At the r2SCAN+D3(BJ) level, As substituting for Se (site 2 of 2) in Zn8S5Se3 in Pmm2 (1 in 6) shows a substitution energy of 2.2 eV.

According to PET-MAD-S 1.6 (machine-learned potential), the (010) surface of TiNbRu3Al in Amm2 (8.6 Å film) has a surface energy of 2.6 J/m2.

At the GAM level, the point defect Ni_{Al}⁰ (8-fold site) in PtNi₆AgAl₈ in Cmmm (32-atom cell) shows a density of states within about 0.4 eV of the Fermi level of 0.455 states/eV per atom.

At the rev-vdW-DF2 level, the point defect Lu_{Y} (site 2 of 2) in Y₃GeTe₂ in C2/m (1 in 18) shows a density of states within about 0.4 eV of the Fermi level of 0.332 states/eV per atom.

At the optB88-vdW level, Mn₂Ni₄Au₂N in I4/mmm (remark: not the ground state) shows a density of states within about 0.4 eV of the Fermi level of 0.656 states/eV per atom, a spin polarisation near the Fermi level of -19.50 % and a largest spin moment on one atom of 3.246 μB.

At the SevenNet-l3i5 (machine-learned potential) level, a (1 1 0)-oriented RhCo₂Ni surface in P4mm (3.6 Å film) shows a surface energy of 1.7 J/m2.

According to r2SCAN+rVV10, the point defect Gaᵢ⁰ in Ga₃Al₃As₄Sb₂ in Pmm2 (24-atom cell, from the pure elements) (remark: doubtful: it includes the strain energy of another functional's geometry) has a formation energy of 2.5 eV.

According to HSE06, a (1 1 0)-oriented Li₂CaBr₄ surface in C2/m (8.1 Å film) has a surface energy of 0.2 J/m2.

According to PBEsol, a (1 1 0)-oriented LiZrRhPb surface in F4̄3m (6.9 Å film) has a work function of 3.4 eV.

At the r²SCAN level, a (0 1 0)-oriented K₂Li₂ThS₄ surface in C2/m (4.1 Å film) shows an electron affinity of 1.8 eV.

According to AM05, the point defect In_{Mg} in CsMg₄Bi₃ in P4/mmm (1 in 16) (remark: doubtful: it includes the strain energy of another functional's geometry) has a substitution energy of 0.8 eV.

At the r²SCAN level, the point defect Au_{Zn} (site 1 of 3) in YbZn₁₁ in I4₁/amd (1 in 22) (remark: doubtful: the average over energy may be far from the value at the Fermi level itself, and can even change the other way) shows a density of states within about 0.4 eV of the Fermi level of 1.105 states/eV per atom.

At the PBEsol level, a (112̄0)-cut slab of palladium diselenide (PdSe₂) (about 8 Å thick) shows a density of states within about 0.2 eV of the Fermi level of 0.481 states/eV per atom.

At the r²SCAN level, Fe₄Co₄Ni₅ in I4/m shows a lattice constant a of 8.972 Å and a lattice constant c of 3.562 Å.

At the HSE06 level, Fr₂KCl₃ in P3̄m1 shows a volume of 41 Å³/atom.

According to vdW-DF3-opt2, the (100) surface of SrTiN2 in P4/nmm (17.3 Å film) (remark: doubtful: it includes the strain energy of another functional's geometry) has a surface energy of 1.4 J/m2.

At the r²SCAN level, CuAgAu₂Ga₄O₈ in C2/m shows a formation energy of -1.4 eV/atom.

According to r²SCAN, NbCr in Pm-3m has a lattice constant a of 3.086 Å, a density of 8.189 g/cm³, a mean distance to the nearest neighbour of 2.672 Å and a shortest distance between two atoms of 2.672 Å.

According to PBEsol, a (110)-cut slab of PdAuIn₂ (about 12 Å thick, with Ag for the outermost In) has a work function of 4.9 eV.

According to HSE06, a (112̄0)-oriented Rb₂KAt₃ surface in P3̄m1 (7.8 Å film) has a theoretical band gap of 3.5 eV.

According to HISS+SOC, a (1 0 1)-oriented Ca₄SnP surface in P4/mmm (4.1 Å film) (remark: doubtful: it includes the strain energy of another functional's geometry) has a surface energy of 0.5 J/m2.

At the HSE06 level, a neutral Ga vacancy in CaAg3Ga2 in P6/mmm (36-atom cell) shows a density of states within about 0.4 eV of the Fermi level of 0.317 states/eV per atom.

At the PBEsol level, P substituting for B in NpB2C in R-3m (1 in 12) shows a lattice constant a of 6.594 Å, a lattice constant c of 10.53 Å, a mean distance from the doped site to its nearest neighbour of 1.674 Å and a change in volume per atom of 3.202 %.

According to HSE06, a neutral Rh vacancy in RhPd7 in Fm-3m (32-atom cell) has a density of states within about 0.4 eV of the Fermi level of 1.259 states/eV per atom.

At the SevenNet-l3i5 (machine-learned potential) level, B substituting for N in Ti4ZnInN2 in P-6m2 (1 in 8) shows a substitution energy of 2.4 eV.

At the LDA level, N substituting for Se in Pt2AgSe4 in I41/amd (1 in 16) shows a density of states within about 0.4 eV of the Fermi level of 0.386 states/eV per atom.

In experiments on LaScO3 (Pnma), the band gap is 6.0 eV (onset of optical conductivity). According to MN15, lanthanum scandium oxide (LaScO₃) in R3c has a theoretical band gap of 7.6 eV.

According to HSE06, a (1 0 0)-oriented Pt₆Ag₅ surface in C2/m (22.1 Å film) has a density of states within about 0.2 eV of the Fermi level of 0.472 states/eV per atom.

At the r²SCAN level, Sc substituting for Ca in Ca3UO6 in R-3 (1 in 12) shows a net spin moment of the cell of 1 μB and a largest spin moment on one atom of 0.384 μB.

At the PBEsol level, Ba5SSe4 in Immm shows a bulk modulus of 41 GPa.

According to HSE06, the point defect Va_{Po}⁰ in Rb₅AuO₂Po in P4/mmm (36-atom cell) has a theoretical widest gap near the Fermi level of 1.361 eV and a theoretical gap between filled and empty levels of 0.414 eV.

At the OFR2 level, ScNbB₃ in Cmcm shows a density of states within about 0.4 eV of the Fermi level of 0.291 states/eV per atom.